{"compound": "InLiO", "space_group": "P4/mmm", "system": "+0.8% biaxial strain in the (110) plane", "method": "LDA", "average volume per atom [Å^3/atom]": 12.8}
{"compound": "Mo1 O6 Re1", "system": "nanosheet, keeping the WMoO6 lattice", "method": "LDA", "average distance from each atom to its closest neighbor [angstrom]": 1.796, "vertical distance between the top and bottom atoms [angstrom]": 6.193, "avg. NN distance at the Re site (5 neighbors) [angstrom]": 1.855}
{"compound": "orthorhombic F1 Ge2 N1", "space_group": "Pmn21", "method": "PBE", "conduction-band effective mass [mₑ]": 0.27}
{"compound": "trigonal S1 Se1 Zr1", "space_group": "P3m1", "method": "rev-vdW-DF2", "density [g/cm³]": 4.708, "average distance from each atom to its closest neighbor [angstrom]": 2.608, "unit-cell edge length a [angstrom]": 3.709, "unit-cell parameter c [angstrom]": 5.988, "avg. NN distance at the Zr site (6 neighbors) [angstrom]": 2.632}
{"compound": "Hf2Zr2Si3Ge", "space_group": "Pm", "system": "+2.4% biaxial strain in the (001) plane", "method": "PET-MAD-S 1.6 (machine-learned potential)", "average volume per atom [Å^3/atom]": 18.0}
{"compound": "monoclinic Bi1 La1 O6 Sc1 Ti1", "space_group": "Pm", "system": "under 4 GPa", "method": "PBEsol", "average volume per atom [Å^3/atom]": 13.6}
{"compound": "Mn9InGa2", "space_group": "P-62m", "system": "+2% biaxial strain in the (0001) plane", "method": "PBEsol", "remark": "doubtful", "theoretical band gap E_g [eV]": 0.00}
{"compound": "Mo1 Nb1 S3 Se1", "system": "nanosheet", "method": "r²SCAN+rVV10", "remark": "doubtful", "vacuum work function [eV]": 6.14}
{"compound": "orthorhombic B1 N1", "space_group": "Fmm2", "system": "+2.4% [100] uniaxial strain", "method": "rev-vdW-DF2", "conduction-band effective mass [mₑ]": 0.49}
{"compound": "hexagonal Mn3 Si1 W2", "space_group": "P63/mmc", "system": "-3.6% [0001] uniaxial strain", "method": "PBEsol", "magnetic moment [μB per atom]": 0.61}
{"compound": "rhombohedral In1 N2 Sc1", "space_group": "R-3m", "system": "-1.5% [0001] uniaxial strain", "method": "HSEsol+SOC", "theoretical band gap E_g [eV]": 3.15}
{"compound": "monoclinic Cr3 Se4", "space_group": "C2/m", "system": "without spin polarization", "method": "revTPSS", "average volume per atom [Å^3/atom]": 15.7}
{"compound": "trigonal La2 Lu1 O6 Y1", "space_group": "P3m1", "system": "ε_biax = -2.25% in the (0001) plane, all other strains zero", "method": "PBE", "remark": "doubtful", "hole effective mass (harmonic mean over directions) [mₑ]": 1.280}
{"compound": "tetragonal C2 F1 V3", "space_group": "P-4m2", "method": "r2SCAN", "magnetic moment [μB per atom]": 0.52}
{"compound": "orthorhombic As2 Nb1 Ta1", "space_group": "Imm2", "system": "+0.5% (001) biaxial strain", "method": "optB88-vdW", "theoretical band gap E_g [eV]": 0.00}
{"compound": "tetragonal Au1 Pt1", "space_group": "P4/mmm", "system": "+1% (110) biaxial strain", "method": "PBEsol", "unit-cell edge length a [angstrom]": 2.804, "unit-cell parameter c [angstrom]": 4.072, "density [g/cm³]": 20.34, "average distance from each atom to its closest neighbor [angstrom]": 2.804, "distance from gold to the closest atom in its first coordination shell [angstrom]": 2.804, "maximum first-shell bond length around gold [angstrom]": 2.860}
{"compound": "tetragonal S1 Sb1 Th1", "space_group": "P4/nmm", "system": "keeping the ThSbSe lattice", "method": "PBEsol", "lowest optical phonon frequency at Γ (imaginary shown as negative) [cm⁻¹]": 56.07}
{"compound": "PtNiGeSi", "space_group": "Pmc21", "system": "+0.5% biaxial strain in the (001) plane", "method": "PBEsol", "average volume per atom [Å^3/atom]": 14.1}
{"compound": "InGaAl2N4", "space_group": "P-4m2", "method": "PBE", "density [g/cm³]": 5.040, "average distance from each atom to its closest neighbor [angstrom]": 1.956, "unit-cell edge length a [angstrom]": 3.244, "unit-cell parameter c [angstrom]": 9.223, "avg. NN distance at the N site (4 neighbors) [angstrom]": 1.994}
{"compound": "orthorhombic S8 Ta1 W3", "space_group": "Pmm2", "method": "rSCAN", "D(E) averaged from about 0.4 eV below to about 0.4 eV above E_F [states/eV per atom]": 0.201}
{"compound": "N1 Ti1", "experiment": "volume 9.51 Å³/atom (diffraction)", "method": "LDA", "average volume per atom [Å^3/atom]": 9.1}
{"compound": "rhombohedral Bi1 In5 Sb4", "space_group": "R3m", "system": "+2.4% (0001) biaxial strain", "method": "PBE+D3(BJ)", "E_strained − E_unstrained [meV/atom]": 10.35, "mean in-plane stress σ_∥ (positive = tensile) [GPa]": 1.800}
{"compound": "trigonal C1 Se1 Si2 Te5", "space_group": "P3m1", "method": "PBE", "theoretical band gap E_g [eV]": 0.00}
{"compound": "rhombohedral Ge2 Mg1 O6 Zn1", "space_group": "R3", "method": "HSE06", "theoretical minimum direct band gap [eV]": 5.027}